Calculated properties

## ScGaAl2O6 (space group P-3m1)
r2SCAN meta-GGA results
calculated direct band gap: 4.140 eV

## gamma-TeO2 (space group P2_12_12_1), +4.5% shear deformation between [010] and [100]
DFT-LDA results
calculated E_gap: 2.92 eV
observed: unstrained TeO2 (P43212): band gap = 3.69 eV (powder, 295 K, diffuse reflectance)

## LaNi4Ag (space group F-43m)
SCAN results
density of states N(E) averaged over approximately EF ± 0.2 eV: 1.044 states/eV per atom

## NaPdAu3C6N6 (space group P312), under 8 GPa pressure
r2SCAN meta-GGA results
lattice parameter a: 5.736 Å
lattice constant c: 8.321 Å
density: 6.138 g/cc
mean NN distance: 1.434 Å
min. Pd–1NN distance: 2.129 Å
longest Pd bond length in the first coordination shell: 2.129 Å